Calculated properties

formula & symmetry & system & functional & result & lab value \\
\hline
B3N2As & I-4m2 & +1.6% biaxial strain in the (001) plane, other dimensions held & PBEsol & avg. NN distance r$_{NN}$ 1.718 Å; minimum first-shell coordination distance d$_{min}$ of As 1.964 Å; d$_{max}$ from As to its first coordination shell 1.964 Å & - \\
cubic Sc$_6$InSnC$_2$ & Fm$\bar{3}$m & - & PBEsol & formation enthalpy -0.8 eV atom⁻¹ & - \\
fcc Au & - & - & PBEsol & B$_0$ 177 GPa & bulk modulus 173 GPa \\
tetragonal YGaN$_2$ & P$\bar{4}$m2 & - & optB88-vdW & hole eff. mass (directional harmonic avg.) 1.514 m₀; Hill-averaged shear modulus G$_H$ 32.99 GPa; E$_{VRH}$ 91.10 GPa; elastic constant C$_{11}$ 209.2 GPa; elastic constant C$_{12}$ 63.48 GPa & - \\